Simulation summary

crystal & symmetry & case & theory & remark & result & expt. \\
\hline
perovskite caesium cadmium fluoride & - & (111)-plane biaxial strain: +1% & r2SCAN & doubtful & directionally averaged hole effective mass (harmonic mean) 1.098 m0 & - \\
orthorhombic ZnSb & - & - & PBEsol & without LO-TO splitting & maximum zone-center phonon frequency (no LO-TO splitting) 202 cm-1 & highest zone-centre phonon = 195 cm⁻¹ (orthorhombic, single crystal, infrared reflectivity) \\
NaBiS2 & R-3m & +1.6% biaxial strain in the (0001) plane & GW (G0W0@PBE) & - & theoretical band gap 2.0 eV & NaBiS2 (alloy, Fm-3m): band gap = 1.4 eV (nanostructure, optical absorption) \\
tetragonal PbSnO$_{3}$ & I4/m, tetragonal & - & SevenNet-l3i5 (machine-learned potential) & - & cell volume per atom 18 Å³/atom & PbSnO3 (Fd-3m): volume = 15.39 Å³/atom (diffraction) \\
Sn$_{2}$ZrPtS$_{4}$Se$_{4}$ & - & two-dimensional (2D) nanosheet & r2SCAN & - & ionization potential 6.3 eV & - \\
tetragonal TiTaMo$_{6}$ & P4/mmm, tetragonal & at 3 GPa & revPBE & - & density of states within about 0.2 eV of the Fermi energy 0.575 states/eV per atom & - \\
monoclinic Y$_{2}$ScInN$_{4}$ & Cm, monoclinic & +2% biaxial strain in the (001) plane & PBEsol & - & cell volume per atom 13 Å³/atom & - \\
rhombohedral ScGaN$_{2}$ & R$\bar{3}$m, rhombohedral & - & RPBE & - & theoretical band gap 1.5 eV & - \\